At the r2SCAN level, As$_{17}$Si$_{4}$Sm$_{18}$ in R$\bar{3}$m, #166 shows a modulus of elasticity in shear of 53 GPa and a Young's modulus of 129 GPa.

At the r2SCAN level, BaCaSiO4 in P3 shows a Young's modulus of 112 GPa.

At the r2SCAN level, the C$_{4}$NTi$_{3}$W$_{2}$ (011) surface in Pmma, #51 (remark: on (011), with the saddle 0.90 eV below the gas) shows a r²SCAN barrier height E$_{b}$ for dissociative chemisorption of gaseous N$_{2}$ of 0.00 eV.

In experiments on PbBi2S4 (galenabismuthite, Pnma), the density is 7.04 g/cm³ (298 K, specific gravity). At the r2SCAN+rVV10 level, PbBi2S4 in R-3m shows a ρ of 6.84 g/cc, a formation energy with respect to competing phases of 27 meV per atom and a cohesive energy of 3.42 eV/atom.

At the HSE06 level, BrGeP in Pnma, #62 shows a computed E$_{g}$ of 2.67 eV.

According to r2SCAN+rVV10, Ba$_{5}$F$_{12}$K$_{2}$ in P1, #1 has a B$_{0}$ of 44 GPa.

At the r2SCAN level, CaSe in P6$_{3}$/mmc, #194 shows a modulus of elasticity in shear of 35 GPa and a Young's modulus of 85 GPa.

At the HSE06+D3 level, BrCuHgTe in Pmma, #51 shows a computed E$_{g}$ of 1.49 eV.

According to r2SCAN+rVV10, Bi$_{2}$Pb$_{3}$S$_{6}$ in R$\bar{3}$m, #166 has a formation energy of -0.56 eV/atom.

At the r2SCAN level, NiIrGe2 in P21/c shows an average volume per atom of 14.6 Å³ per atom.

In the lab, MgTe (phase not stated) shows a cohesive energy of 571 kJ/mol, or 2.96 eV per atom (heats of formation). In the lab, MgTe (wurtzite, P63mc) shows a density of 3.86 g/cm³ (calculated density). According to r2SCAN+rVV10, B8 MgTe has a ρ of 4.85 g/cc, a formation energy with respect to competing phases of 29 meV per atom and a cohesive energy of 3.15 eV/atom.

According to r2SCAN+rVV10, Al$_{4}$SnTe$_{4}$ in I$\bar{4}$, #82 has a formation energy of -0.40 eV/atom.

At the r2SCAN level, Hf3Ge4SbTe in Cmcm shows a ρ of 9.97 g/cc, a formation energy with respect to competing phases of 20 meV per atom, a cohesive energy of 4.95 eV/atom and a DOS at E$_{F}$ of 0.26 per eV per atom.

At the r2SCAN level, O$_{4}$OsSb in C2/c, #15 shows an average volume per atom of 12.7 Å³ per atom.

At the r2SCAN level, the C$_{8}$SnTi$_{7}$TlV$_{2}$ (0001) surface in P3m1, #156 shows a specific surface energy of 0.54 J/m^2.

At the r2SCAN level, AlLa$_{2}$Rh$_{4}$Sc in I4/mmm, #139 shows a formation energy of -0.76 eV/atom.

According to r2SCAN, the (40-1) surface of Sc3C2 in C2/m has a workfunction of 3.17 eV.

According to r2SCAN, Li$_{2}$MgNi$_{3}$O$_{8}$ in P4$_{3}$32, #212 has a magnetic moment of 0.00 μB/atom.

According to r2SCAN+rVV10, GeSb$_{3}$Te$_{6}$ in P2$_{1}$/m, #11 has a formation energy of -0.05 eV/atom.

According to r2SCAN, GeS$_{3}$Si in P1, #1 has a computed smallest valence-to-conduction band separation at the same k-point of 1.99 eV.

According to r2SCAN, the gamma-Ca$_{2}$O$_{4}$Si (100) surface has an ionization potential of 4.55 eV.

At the r2SCAN+U level, O$_{41}$V$_{2}$Zr$_{18}$ in P$\bar{1}$, #2 shows a magnetic moment of 0.00 μB/atom.

According to r2SCAN, NdNiAl in Pnma has a ρ of 6.64 g/cc, a formation energy with respect to competing phases of -2 meV per atom and a DOS at E$_{F}$ of 0.40 per eV per atom.

At the r2SCAN+rVV10 level, Au$_{3}$Lu$_{3}$Pb$_{7}$Pt$_{7}$Sn$_{3}$Th$_{7}$ in R3m, #160 shows a formation energy of -0.96 eV/atom.

When CaMoO3 (Pnma) is measured, the volume is 11.84 Å³/atom (diffraction). According to r2SCAN, perovskite CaMoO$_{3}$ (spin-unpolarized) has an average volume per atom of 11.7 Å³ per atom.

According to a fit to the RPA's screening (on r2SCAN's bands), Sr4GeTe2 in I-42d has a range-separation parameter μ of 1.15 Å⁻¹.

According to HSE06, AlFO$_{3}$Zn$_{2}$ in P4$_{1}$, #76 has a computed smallest valence-to-conduction band separation at the same k-point of 4.13 eV.

At the r2SCAN+rVV10 level, GdSAt in Pmmn shows a B$_{0}$ of 21 GPa.

According to r2SCAN, La3AsS2 in I4/mmm has a B$_{0}$ of 78 GPa.

According to r2SCAN, DyGaO$_{3}$ in Ia$\bar{3}$, #206 has an average volume per atom of 12.2 Å³ per atom.

At the r2SCAN+U level, Cl$_{6}$PuRb in P$\bar{3}$1c, #163 shows a ρ of 3.31 g/cc and a formation energy with respect to competing phases of 60 meV per atom.

According to PBEsol, the GaPd$_{2}$Y (10$\bar{1}$2) surface in P6$_{3}$/mmc, #194 has a specific surface energy of 1.39 J/m^2.